First-principles data

1. Mg3GeN3 (R-3): r²SCAN+SOC computed band gap 2.48 eV
2. Sr2RuGa (R3m): rev-vdW-DF2 volume 32.4 Å³/atom
3. orthorhombic ZrMo2O8, +1% strain applied along the [001] axis: DFT (PBEsol) volume 18.1 Å³/atom [measured: unstrained ZrMo2O8 (Pmn21): volume = 17.87 Å³/atom (diffraction)]
4. LaVO4 (I4_1/a): DFT (PBEsol) volume 13.2 Å³/atom [measured: LaVO4 (P21/c): volume = 13.91 Å³/atom (diffraction)]
5. Ca3S2BrCl (Cm): DFT (PBEsol) bulk modulus 32 GPa
6. AgCuAl2Te4 (I-42m): DFT (PBEsol) hole mass (harmonic mean over directions) 0.205 m_e, shear modulus (Hill average) 20.51 GPa, Young's modulus (Hill average) 54.65 GPa, elastic constant C11 71.62 GPa, elastic constant C12 46.58 GPa, elastic constant C13 45.08 GPa
7. Cs3Rb3ZnHg2Te3 (Imm2): DFT (PBEsol) highest zone-centre vibration of the computed cell 81.34 cm⁻¹, energy of mixing from CsRbHgTe and CsRbZnTe in the F-43m structure 0.038 meV/atom
8. L12 Cu3Al: HSE06 hybrid DFT formation energy -0.18 eV/atom [measured: Cu3Al (phase not stated): formation enthalpy = -16.8 kcal/mol, or -0.182 eV/atom (298 K)]
9. InGa3PSb3 (P3m1): DFT (PBEsol) (remark: without LO-TO splitting) highest zone-center phonon 311 cm-1
10. HgNi (Pm-3m), -1.5% biaxial strain in the (001) plane: HISS volume 14.9 Å³/atom [measured: unstrained HgNi (P4/mmm): volume = 13.99 Å³/atom (diffraction)]
11. MoC (Cmcm), at 12 gigapascals: r2SCAN meta-GGA lowest optical phonon at the zone centre (negative if imaginary) 134.9 cm⁻¹
12. GaNbO4 (I-4): RPA@r²SCAN energy relative to the C2/m structure 147.9 meV/atom
13. Mg2ZnO3 (Cmcm): DFT (PBEsol) computed smallest direct gap 2.780 eV
14. Ti2CSb (R-3m): r2SCAN meta-GGA formation energy -0.76 eV/atom
15. K2CaIBr3 (Cm), uniaxial ε_[010] = +3%, ε_⊥ = 0: r2SCAN meta-GGA energy relative to the unstrained cell 3.460 meV/atom, uniaxial stress, positive in tension 1.025 GPa
16. BeCu4S4Te (R3m): r2SCAN meta-GGA computed band gap 0.00 eV
17. Si (P2_1/m), at 2 gigapascals: DFT (PBEsol) lowest optical phonon at the zone centre (negative if imaginary) 34.88 cm⁻¹
18. AgScGeO4 (I-4): HSE06 hybrid DFT computed smallest direct gap 3.973 eV
19. RuCo2Ga (Fm-3m): DFT (PBEsol) computed band gap 0.00 eV
20. rhombohedral MoB2: r2SCAN meta-GGA volume 9.1 Å³/atom [measured: MoB2 (P6/mmm): volume = 8.14 Å³/atom (diffraction)]
21. LiMgTlO3 (Imm2): r²SCAN+rVV10 computed smallest direct gap 1.804 eV
22. WMoSe4 (R3m): DD-RSH-CAM computed smallest direct gap 1.676 eV [measured: WMoSe4 (alloy, P63/mmc): smallest direct gap = 1.56 eV (optical absorption at room temperature)]
23. BaIrRhB2 (I-4m2): HSE06 hybrid DFT computed band gap 0.00 eV
24. Ga3AlSbAs3 (Pmm2): DFT (PBEsol) (remark: without LO-TO splitting) highest zone-center phonon 361 cm-1
25. AgLa2 (P4/mmm): r2SCAN meta-GGA resistivity times mean free path, ρλ (along c) 24.43 10⁻¹⁶ Ω m²
26. BiCu2Sn4 (R-3m): DFT (PBEsol) lowest optical phonon at the zone centre (negative if imaginary) 46.29 cm⁻¹
27. Cs2Li2ThO4 (C2/m), constrained to the Rb2Li2ThO4 lattice: r2SCAN meta-GGA (remark: without LO-TO splitting) highest zone-center phonon 584 cm-1
28. BaHfS3 (R-3c): DFT (PBEsol) formation energy -1.91 eV/atom
29. ScZrRuPt (F-43m), biaxial ε_∥ = -1%, (001) plane: PET-OMat-S (machine-learned potential) energy relative to the unstrained cell -0.006 meV/atom, mean in-plane stress, positive in tension -0.014 GPa
30. B4N2PAs (R3m), +0.8% strain applied along the [11-20] axis: AM05 computed band gap 0.00 eV
31. Sc3CoAl3Ge2 (P-62m), (10-10) in-plane biaxial strain of +1.5%, no out-of-plane cell relaxation: SCAN+rVV10 computed band gap 0.00 eV
32. MgMn2Hg2Te5 (Imm2), constrained to the MgCd2Hg2Te5 lattice: r²SCAN+rVV10 magnetic moment 1.00 μB/atom